Ta5NbN6 (Cm), +0.5% biaxial strain in the (010) plane | r²SCAN | density of electronic states g(E) within roughly 0.4 eV on either side of the Fermi level 0.102 states/eV per atom | strain energy 1.105 meV/atom | average in-plane normal stress (+ tensile, − compressive) 3.433 GPa
Ag3Cu3Sn2 (Pmm2) | r²SCAN | density of electronic states g(E) within roughly 0.2 eV on either side of the Fermi level 0.259 states/eV per atom
ordered Cd0.5Zn0.5S0.5Se0.5 (P3m1), biaxially strained by -1.5% in the (11-20) plane | HSE06@PBE | theoretical VBM–CBM gap 1.70 eV [measured: Cd0.5Zn0.5S0.5Se0.5 (wurtzite, P63mc): band gap 2.43 eV (film, 300 K, optical transmission)]
As2Ga6PSb3 (P3m1) | r²SCAN | C44 35.46 GPa | isotropic Poisson ratio (VRH) 0.238 | estimated Vickers hardness (empirical correlation) 5.853 GPa | isotropic aggregate VP 4.629 km/s | S-wave velocity of the polycrystalline material 2.713 km/s | elastic Debye temperature θD 304.9 K
ordered Ga1.5Al0.5O3 (Cm), 6 GPa | GFN1-xTB (tight binding) | average volume per atom 10.6 Å³ per atom
Co2InScZr (Cmmm), 5 GPa | PET-OMat-S (machine-learned potential) | average volume per atom 16.4 Å³ per atom
CCaO3 (Pnma), uniaxial strain ε = +2% along [001] | GGA-PBE | strain energy 0.556 meV/atom | uniaxial stress σ (positive in tension) 0.834 GPa
AlMoTiW (F-43m) | PET-OMat-S (machine-learned potential) | modulus of rigidity (Hill average) 49.60 GPa | Hill-averaged Young's modulus 136.9 GPa | C11 213.6 GPa | C12 177.7 GPa | C44 94.94 GPa | isotropic Poisson ratio (VRH) 0.380
Sc2GaAlO6 (P-6m2), -1.2% biaxial strain in the (0001) plane | r²SCAN | direction-averaged hole mass mh (harmonic mean) 1.262 m_0 | strain energy 3.703 meV/atom | average in-plane normal stress (+ tensile, − compressive) -4.441 GPa
AgInSn (P3m1) | GGA-PBEsol | ρ 8.382 g/cm^3 | mean distance to the closest neighbouring atom 2.902 Å | cell length a 3.363 Å | c-axis lattice parameter 6.906 Å | mean bond length between the Ag site and its 6 nearest neighbours 2.907 Å
As3GaIn5P3 (P3m1) | PET-OMat-S (machine-learned potential) | modulus of rigidity (Hill average) 29.15 GPa | Hill-averaged Young's modulus 73.98 GPa | C11 94.13 GPa | C12 38.13 GPa | C13 25.73 GPa | C33 112.7 GPa
Ta3SiC4 (P-43m) | PET-OMat-S (machine-learned potential) | incompressibility 199 GPa
SnPtS4 (P-3m1), +2.25% biaxial strain in the (0001) plane | rVV10 (remark: doubtful: the gap is so narrow that the bands may be inverted) | direction-averaged hole mass mh (harmonic mean) 0.905 m_0
wurtzite GaN, biaxially strained by +3% in the (0001) plane | GGA-PBEsol (remark: doubtful) | average in-plane normal stress (+ tensile, − compressive) 11.14 GPa
ordered Co2Ge0.5Sn0.5 (P-6m2) | MACE-MPA-0 (machine-learned potential) (remark: without LO-TO splitting) | maximum zone-center phonon frequency (no LO-TO splitting) 290 cm^-1
ordered CoGe0.25Si0.75 (P2_1), in the unit cell of Pt4GeSi3 | optB88-vdW | density of electronic states g(E) within roughly 0.4 eV on either side of the Fermi level 1.085 states/eV per atom
Mg6S4SeTe (P3m1) | PET-MAD-S 1.6 (machine-learned potential) | heat of formation -1.51 eV atom⁻¹
hexagonal BiK3 (P6_3/mmc) | GGA-PBEsol | incompressibility 12 GPa
ordered Ga0.75Al0.25P0.25As0.75 (Cm), biaxially strained by +0.8% in the (010) plane | r²SCAN | direction-averaged hole mass mh (harmonic mean) 0.188 m_0 | strain energy 1.409 meV/atom | average in-plane normal stress (+ tensile, − compressive) 1.334 GPa
BrMnP (Pca2_1), ferromagnetic | r²SCAN | theoretical VBM–CBM gap 0.00 eV
NiW3 (Fm-3m) | MACE-MPA-0 (machine-learned potential) | average volume per atom 14.8 Å³ per atom
In2HfGeO7 (Cm) | PET-OMat-S (machine-learned potential) | average volume per atom 14.5 Å³ per atom
Al3RuTi4 (Im-3m) | r²SCAN | magnetic moment 0.33 μB/atom
ordered Hf0.75Ti0.25O2 (Immm), uniaxial strain ε = +3% along [100] | WC | theoretical lowest direct bandgap 2.503 eV